Simulation summary

With PBEsol, we obtain for Zr4IrRhCo2 (Amm2) an E_f of -0.56 eV per atom. Calculations on C7H13Cl2N (P212121) with r2SCAN+D3(BJ) yield an a-axis length of 7.997 Å, a cell parameter along the b axis of 9.357 Å, a lattice parameter c of 11.29 Å, a crystal density of 1.432 g/cm^3, a mean nearest-neighbour distance of 1.155 Å and a shortest center-to-vertex distance in the N coordination polyhedron of 1.060 Å. Experiment gives it a = 8.312, b = 9.493, c = 11.608 Å (293 K, diffraction, on the paper's own axes). Calculations on Ta2CrFe (Pm-3m) with MACE-MPA-0 (machine-learned potential) yield a K0 of 248 GPa. With r²SCAN, we obtain for CuMn2NbO6 (R3) a Debye temperature ΘD from the average sound velocity of 445.0 K. Calculations on CaAlSbS (R3m) with PET-OMat-S (machine-learned potential) yield a minimum optical phonon frequency ω_min at the Γ point (imaginary modes negative) of 59.20 cm⁻¹. Calculations on Ti3Ni4 (I4/mmm) with r²SCAN yield an E_f of -0.32 eV per atom. Calculations on GaAlB2As4 (Imm2) with HSE06 yield a configurational energy (Amm2 ordering taken as zero) of 34.65 meV/atom. Calculations on Ti2Se3 (R-3m) with rVV10 yield a theoretical band gap of 0.00 eV.